Calculated properties

[PBEsol] Hf4AlSiC2 (P-6m2), on the lattice of Ti4AlSiC2: resistivity ρ at 300 K = 15 μΩ cm
[r2SCAN] W2RuNi (I4/mmm): resistivity ρ at 300 K = 10 μΩ cm
[PBEsol] AlB2-type YB2 (P6/mmm): resistivity ρ at 300 K = 13 μΩ cm [expt.: resistivity = 39 μΩ cm (300 K)]
[PBEsol] Lu4CNO2 (I4/mmm): resistivity ρ at 300 K = 17 μΩ cm
[PBEsol] ordered WVSi1.5Ge0.5 (Pm): resistivity ρ at 300 K = 26 μΩ cm
[r2SCAN] NbTa2Mo3 (Cmm2): resistivity ρ at 300 K = 11 μΩ cm
[r2SCAN] WC-type MoP, +2.25% shear strain between [11-20] and [1-100]: resistivity ρ at 300 K = 11 μΩ cm
[r2SCAN] Sr2Rh3Zn (R-3m): resistivity ρ at 300 K = 57 μΩ cm
[r2SCAN] V2WC2 (R3m): resistivity ρ at 300 K = 31 μΩ cm
[r2SCAN] CuAuIn4 (P4/mmm): resistivity ρ at 300 K = 7 μΩ cm
[PBEsol] SrLa2Cu (P4mm), on the lattice of SrLa2Ag: resistivity ρ at 300 K = 91 μΩ cm
[PBEsol] AuPt3 (Pmmm), on the lattice of RhPt3: resistivity ρ at 300 K = 8 μΩ cm